Simulation summary

With HSEsol, we obtain for trigonal ordered Ba₀.₅Sr₀.₂₅Ca₀.₂₅O in P3̄m1 a formation energy from the elements of -2.77 eV/atom.
Calculations on hexagonal HfIrBe in P6̄2m with DFT-r2SCAN yield a formation energy from the elements of -0.89 eV/atom.
Calculations on trigonal KBF₄ in P3₁21 with DFT-r2SCAN yield a formation energy from the elements of -3.23 eV/atom. When KBF4 (Pnma) is measured, the formation enthalpy is -1882 kJ/mol (298.15 K, National Bureau of Standards critical evaluation of thermochemical measurements).
With DFT-r2SCAN, we obtain for tetragonal CoGeS₃ in P4₂/mcm a formation energy from the elements of -0.42 eV/atom.
With r2SCAN+rVV10, we obtain for CsMgSbAs in I4/mmm a formation energy from the elements of -0.57 eV/atom.
Calculations on monoclinic ThO(CN₂) in P2₁/m with DFT-r2SCAN yield a formation energy from the elements of -1.73 eV/atom.
With DFT-PBE, we obtain for orthorhombic ErCr₂B₆ in Immm a formation energy from the elements of -0.57 eV/atom.
With r2SCAN+rVV10, we obtain for NaFe2OsO6 in R3 a formation energy from the elements of -1.53 eV/atom.
Calculations on cubic Yb₄Bi₃ in I4̄3d with DFT-PBE yield a formation energy from the elements of -0.82 eV/atom.
Calculations on orthorhombic Pb₄MnO₅ in Cmcm with r2SCAN+U yield a formation energy from the elements of -1.39 eV/atom.
With DFT-r2SCAN, we obtain for NASICON-type LiZr₂(PO₄)₃ in R3̄c a formation energy from the elements of -2.93 eV/atom.
With DFT-r2SCAN, we obtain for tetragonal Ti₄MoGeB₂ in I4/mcm a formation energy from the elements of -0.74 eV/atom.
With r2SCANh, we obtain for gamma-Ag2WO4 in Fd-3m a formation energy from the elements of -1.39 eV/atom. Measurements on Ag2WO4 (phase not stated) find a formation enthalpy of -221.2 kcal/mol (298 K).
With DFT-r2SCAN, we obtain for tetragonal BaRu₂B₂ in I4/mmm a formation energy from the elements of -0.36 eV/atom.
With DFT-r2SCAN, we obtain for tetragonal Lu₃BC₃ in P4/mmm a formation energy from the elements of -0.64 eV/atom.
Calculations on FePbAs in P4/nmm with r2SCAN+rVV10 yield a formation energy from the elements of 0.05 eV/atom.
Calculations on rhombohedral KMgCrF₆ in R3̄m with r2SCAN+U yield a formation energy from the elements of -3.32 eV/atom.
With DFT-r2SCAN, we obtain for hexagonal NaLiBeF₄ in P6₃ a formation energy from the elements of -3.24 eV/atom.
With r2SCAN+rVV10, we obtain for orthorhombic RbLuHf₂O₆ in Pmc2₁ a formation energy from the elements of -3.52 eV/atom.
Calculations on LuHfN2 in R-3m with DFT-r2SCAN yield a formation energy from the elements of -2.03 eV/atom.
With DFT-r2SCAN, we obtain for tetragonal SrFe₂Si₂ in I4/mmm a formation energy from the elements of -0.25 eV/atom.
Calculations on Tl2HfI6 in Fm-3m with DFT-PBE yield a formation energy from the elements of -0.78 eV/atom.
Calculations on monoclinic TlLa₂Cl₇ in C2/m with DFT-HSE06 yield a formation energy from the elements of -2.27 eV/atom.
With DFT-PBE, we obtain for tetragonal U₃N₂Po₂ in I4/mmm a formation energy from the elements of -0.88 eV/atom.
Calculations on Bi3O3(OH)S in P21/m with r2SCAN+rVV10 yield a formation energy from the elements of -1.17 eV/atom.
Calculations on orthorhombic LaIrSi₂ in Cmcm with DFT-r2SCAN yield a formation energy from the elements of -1.01 eV/atom.
Calculations on tetragonal Zr₂Ni₂InSb in I4̄2d with DFT-PBE yield a formation energy from the elements of -0.63 eV/atom.
With DFT-r2SCAN, we obtain for ScRh2Sn in Fm-3m a formation energy from the elements of -0.92 eV/atom.
Calculations on cubic Rb₂NiCl₆ in Fm3̄m with DFT-r2SCAN yield a formation energy from the elements of -1.42 eV/atom.
Calculations on orthorhombic Gd₂Mg₃Tl₃ in Fmmm with DFT-r2SCAN yield a formation energy from the elements of -0.28 eV/atom.
Calculations on hexagonal Rh₂Be₁₅Ga₂ in P6̄m2 with DFT-PBE yield a formation energy from the elements of -0.17 eV/atom.
Calculations on orthorhombic VO in Pmmn with r2SCANh yield a formation energy from the elements of -2.53 eV/atom. Experiment gives VO (face-centred cubic, Fm-3m) a formation enthalpy of -431.8 kJ/mol (298 K).